DFT results

Ga3AlP3As (Cm) by GFN1-xTB (tight binding) -> volume 22.4 Å3/atom
KInSe2 (P-4m2) by WC -> volume 34.2 Å3/atom [expt.: KInSe2 (C2/c): volume 31.17 Å³/atom (diffraction)]
ZnS (zinc(II) sulfide) (P3m1, no. 156), -2.4% uniaxial strain along [0001] by Stillinger-Weber (force field) -> volume 19.7 Å3/atom [expt.: unstrained ZnS (4-layer polytype, P63mc): volume 19.81 Å³/atom (diffraction)]
A-type yttrium(III) oxide by revPBE -> volume 14.0 Å3/atom [expt.: Y2O3 (Ia-3): volume 15.07 Å³/atom (298 K, diffraction)]
Zn5Se2Te3 (I-4m2, no. 119) by AM05+U -> volume 25.2 Å3/atom
Si2SeCTe5 (P3m1, no. 156) by optB88-vdW -> volume 26.4 Å3/atom
SnSi11 (Cm, no. 8), +3% biaxial strain in the (001) plane by GFN1-xTB (tight binding) -> volume 23.4 Å3/atom
TaNbP2 (Imm2, no. 44) by r²SCAN -> volume 15.8 Å3/atom
AlH3 (R-3c), -0.75% biaxial strain in the (10-10) plane by r²SCAN -> volume 8.2 Å3/atom [expt.: unstrained AlH3 (Pnnm): volume 9.52 Å³/atom (293 K, diffraction)]
BaCuRuAs2 (I-4m2, no. 119) by SevenNet-0 (machine-learned potential) -> volume 21.6 Å3/atom
rock-salt niobium(IV) carbide by GGA-PBE -> volume 11.3 Å3/atom [expt.: volume 11.16 Å³/atom (diffraction)]
NaCrSe2 (R-3m, no. 166), +1% biaxial strain in the (0001) plane by PW91 -> volume 21.6 Å3/atom [expt.: unstrained NaCrSe2 (R-3m): volume 20.34 Å³/atom (4 K, diffraction)]
ZrV2Cu4Si6 (I4/mmm, no. 139) by GGA-PBE -> volume 13.5 Å3/atom
Zr2HfO6 (Immm) by SevenNet-l3i5 (machine-learned potential) -> volume 11.2 Å3/atom
In6N5P (P3m1, no. 156), +1.6% biaxial strain in the (0001) plane by PET-OMAD-S (machine-learned potential) -> volume 17.2 Å3/atom
TaNb5 (P2/m, no. 10) by DFT-LDA -> volume 17.1 Å3/atom